Calculated properties

crystal, symmetry, case, functional, remark, result, observed
tetragonal EuSrTi2O6, I-42m, "under biaxial strain of +2% in the (100) plane, other dimensions fixed", PBEsol, -, net magnetic moment 0.68 μB/atom, -
hexagonal W2SSe3, P-6m2, -, PBE0, -, calculated band gap 1.69 eV, -
hexagonal zinc monoantimonide, P6/mmm, -, PBEsol, doubtful, density of states within about 0.2 eV of the Fermi level 0.569 states/eV per atom; mean Fermi velocity 10.96 10⁵ m/s, -
MgZnO2, Pm, "+1% biaxial strain in the (001) plane, other dimensions held", PET-OMat-S (machine-learned potential), -, "energy relative to the unstrained cell 2.279 meV/atom; mean in-plane stress, positive in tension 3.622 GPa", -
AgAuCoO2, C2/c, -, PBE+U, -, formation energy -0.62 eV/atom, -
tetragonal Be12Mn, I4/mmm, -, r²SCAN+rVV10, -, calculated band gap 0.00 eV, -
cubic Sr2FeTeO6, Fm-3m, -, PBEsol, -, volume 12.8 Å³/atom, -
monoclinic Ir2GeSi, P21, -, r2SCAN, doubtful, density of states within about 0.2 eV of the Fermi level 0.108 states/eV per atom, -
Pt2GeSi, Pmn21, +1.2% shear strain between [001] and [100], PBEsol, -, density of states within about 0.2 eV of the Fermi level 0.235 states/eV per atom; energy relative to the unstrained cell 0.620 meV/atom; shear stress 1.058 GPa, -
trigonal WTaAl10, P312, -, PET-OMat-S (machine-learned potential), -, shear modulus (Hill average) 89.75 GPa; Young's modulus (Hill average) 212.4 GPa; elastic constant C11 211.2 GPa; elastic constant C12 46.12 GPa; elastic constant C13 64.56 GPa; elastic constant C33 238.5 GPa, -
MoCo9, P-6m2, -0.8% biaxial strain in the (0001) plane, PBEsol, -, strain normal to the (0001) plane 0.497 %, -
rhombohedral Cs2TeCl3I3, R3m, -, PBEsol, -, hole mass (harmonic mean over directions) 1.528 m_e, -
tetragonal RbMnSb, P4/nmm, (001)-plane biaxial strain: -1.5%, PBEsol, -, lattice constant a 4.497 Å; lattice constant c 8.708 Å; density 4.944 g/cm³; mean distance to the nearest neighbour 2.981 Å; shortest distance from Sb to its first shell of neighbours 2.709 Å; longest distance from Sb to its first shell of neighbours 2.709 Å, "unstrained RbMnSb (P4/nmm): a = 4.733, c = 8.464 Å (diffraction)"
tetragonal MgPbBi2, P4/mmm, -, r2SCAN, -, calculated band gap 0.00 eV, -
orthorhombic PdPtTe2, Pmmm, [001] axis strained uniaxially by +3%, PET-OMat-S (machine-learned potential), -, volume 27.2 Å³/atom, -
rhombohedral GaNbCS, R3m, -, r2SCAN, -, density 6.214 g/cm³; mean distance to the nearest neighbour 2.242 Å; lattice constant a 3.215 Å; lattice constant c 18.52 Å; mean distance from the Ga site to its 3 nearest neighbours 2.083 Å, -
rock salt titanium nitride, Fm-3m, -, r2SCAN, -, formation energy -1.96 eV/atom, formation enthalpy -80.5 kcal/mol (face-centred cubic)
trigonal Fe3AuZn2, P-3m1, -, LDA, -, net magnetic moment 1.15 μB/atom, -
orthorhombic Au3NiCu4Sn4, Amm2, -, PBEsol, -, density 11.26 g/cm³; mean distance to the nearest neighbour 2.595 Å; lattice constant a 5.644 Å; lattice constant b 5.621 Å; lattice constant c 12.82 Å; mean distance from the Ni site to its 10 nearest neighbours 2.725 Å, -
Ga2PSb, P4/mmm, -, r2SCAN, -, density of states within about 0.2 eV of the Fermi level 0.512 states/eV per atom; mean Fermi velocity 8.293 10⁵ m/s, -
orthorhombic indium niobate, Cmmm, (010)-plane biaxial strain: +3.6%, LDA, -, calculated smallest direct gap 1.743 eV, -
orthorhombic Eu2Zn5Al, Cmcm, -, PBE+U, -, net magnetic moment 1.83 μB/atom, -
cubic LAO, -, [110] axis strained uniaxially by -2%, PBEsol, -, mean electron effective mass 0.50 m_e, -
monoclinic MgCdZn2O4, Cm, -, HSE06@PBE, -, calculated band gap 2.36 eV, -